compound & symmetry & case & method & V/N [A^3/atom] & measured \\
\hline
NaTl-type LiGa & - & - & optB86b-vdW & 15 & volume = 14.54 Å³/atom (diffraction) \\
MoVN2 & P-6m2, No. 187 & - & DFT (r2SCAN) & 9 & - \\
hexagonal diamond Si & P63/mmc & +1% biaxial strain in the (0001) plane & spline MEAM (force field) & 20 & unstrained Si (Fd-3m): volume = 20.02 Å³/atom (298 K, diffraction) \\
Si2GeSn & P-4m2, No. 115 & - & DFT-PBEsol & 24 & - \\